Calculated properties

formula, symmetry, case, method, remark, result, lab value
W2MoGeSi5, Cm, +0.75% biaxial strain in the (001) plane, PBE, -, distance from Si to its farthest first-shell neighbor 2.723 Å; relative change in the (001) interplanar spacing -0.266 %, -
Ta2TiCo9, P-3m1, -, SevenNet-l3i5 (machine-learned potential), -, "elastic stiffness coefficient c44 62.43 GPa; Poisson's ratio from the Hill-averaged bulk and shear moduli 0.348; polycrystalline longitudinal sound velocity 5.306 km s⁻¹; speed of sound (shear waves, polycrystal) 2.564 km s⁻¹; θ_D^el 374.8 K", -
Zr4GeAs7, Pm, -, r²SCAN, -, mass density 6.960 g/cm3; ⟨d_NN⟩ 2.729 Å; cell length a 6.776 Å; lattice parameter b 3.702 Å; length of lattice vector c 9.148 Å; β (conventional cell) 90.03 °, -
ZrSnSe2Te2, P2/m, -, r2SCAN+rVV10, -, electronic density of states near the Fermi level (within about 0.2 eV) 0.319 states/eV per atom, -
WSSe, P-6m2, -, r2SCAN+rVV10+SOC, -, theoretical lowest direct bandgap 1.382 eV, "WSSe (alloy, P63/mmc): optical gap = 1.77 eV (1 layer, micro-photoluminescence peak)"
Cd2SnSiN4, Pc, -, WC, -, conduction-band effective mass 0.13 m_e, -
CsCoCl3, P63/mmc, at 1 GPa, PBE, -, net spin moment 0.60 μB per atom, -
BiO2, P42/mnm, "+3.6% uniaxial strain along [001], other dimensions held", r²SCAN, doubtful, ΔE vs. the undeformed cell 15.03 meV/atom, -
FeCo2, C2/m, +3% biaxial strain in the (001) plane, PBEsol, -, distance from Fe to its farthest first-shell neighbor 2.554 Å; relative change in the (001) interplanar spacing -3.777 %, -
Bi2SbTe2S, P-3m1, -, MACE-MPA-0 (machine-learned potential), -, K_0 50 GPa, -
In5PAs2Sb2, R3m, +1% biaxial strain in the (0001) plane, PBE, -, relative change in the (0001) interplanar spacing -0.567 %, -
BiScSe2Te, R3m, on the lattice of BiGaSe2Te, PBE+D3(BJ), -, ⟨d_NN⟩ 2.812 Å; average of the 6 shortest interatomic distances from the Sc site 2.817 Å, -
Sr3TeO6, R-3, -, r²SCAN, -, formation enthalpy -2.54 eV/atom, -
BaNi2GeAs, C2/m, C2/m order with 56% unlike pairs, LAK, -, electronic density of states near the Fermi level (within about 0.4 eV) 0.556 states/eV per atom, -
CdSiN2, R3m, at 8 GPa, rSCAN, -, V/N 11.6 Å3/atom, -
PdNi7, Pmmm, -0.75% biaxial strain in the (001) plane, MEAM (force field), -, ΔE vs. the undeformed cell 1.277 meV/atom; average in-plane stress (tensile positive) -2.375 GPa, -
MoSTe, R3m, +2.4% biaxial strain in the (0001) plane, PBE+D3(BJ), -, V/N 21.1 Å3/atom, -
GeSn3O4, P4mm, on the lattice of CdSn3O4, vdW-DF-cx, -, conduction-band effective mass 0.30 m_e, -
MgSn2O3, P21/m, -, PBE+D3(BJ), -, V/N 17.1 Å3/atom, -
Mg3Zn2O5, R-3m, -3% biaxial strain in the (0001) plane, rigid-ion Morse (force field), -, ΔE vs. the undeformed cell 20.65 meV/atom; average in-plane stress (tensile positive) -12.44 GPa, -
Bi2NbTe3, P-3m1, -, PBEsol, doubtful, electronic density of states near the Fermi level (within about 0.2 eV) 1.021 states/eV per atom, -
Pb2OF2, C2/m, on the lattice of Sn2OF2, rev-vdW-DF2, -, theoretical band gap E_g 2.67 eV, -
wurtzite AlN, -, -0.5% uniaxial strain along [1-100], PBEsol, -, average transverse strain 0.128 %, -
1T-SnSe2, P-3m1, -1.5% uniaxial strain along [1-100], PBE+D3(BJ), -, cell length a 3.801 Å; length of lattice vector c 6.045 Å; mass density 6.017 g/cm3; ⟨d_NN⟩ 2.714 Å; distance from tin to the closest atom in its first coordination shell 2.714 Å; distance from Sn to its farthest first-shell neighbor 2.731 Å, "unstrained SnSe2 (P-3m1): a = 3.811, c = 6.137 Å (powder X-ray diffraction); unstrained SnSe2 (trigonal, P-3m1): density = 6.01 g/cm³"
OsSe2, Pnnm, -, PET-MAD-S 1.6 (machine-learned potential), -, K_0 166 GPa, -
YNbO4, P2/c, +0.75% biaxial strain in the (010) plane, PBE, -, distance from O to its farthest first-shell neighbor 1.982 Å; relative change in the (010) interplanar spacing -0.756 %, -
ordered Mo0.5W0.5N, P4/mmm, -, PET-OMat-S (machine-learned potential), without LO-TO splitting, ω_max(Γ) 393 1/cm, -
Ru3Rh2Al5, P4/mmm, -1% biaxial strain in the (100) plane, PBE, "doubtful: the k-mesh, or the interpolation on it, may be too coarse", DOS(E_F) 0.570 states/eV per atom, -
Pt6GaAs, P4/mmm, -, PBE, -, formation enthalpy -0.21 eV/atom, -
TeI2, P42/mnm, at 0.5 GPa, PBE+D3(BJ), -, theoretical band gap E_g 0.40 eV, -
As2Se3, C2/m, +2% uniaxial strain along [001], PBE+D3(BJ), -, cell length a 13.19 Å; lattice parameter b 3.732 Å; length of lattice vector c 9.462 Å; mass density 5.548 g/cm3; ⟨d_NN⟩ 2.536 Å; distance from arsenic to the closest atom in its first coordination shell 2.463 Å, "As2Se3 (C2/m): a = 13.37, b = 3.73, c = 9.31 Å (powder, diffraction, on the paper's own axes); unstrained As2Se3 (monoclinic, P21/c): density = 4.85 g/cm³ (single crystal, 293 K)"
Ca2HfRuO6, P4/mmm, on the lattice of Sr2HfRuO6, PBEsol, doubtful, net spin moment 0.18 μB per atom, -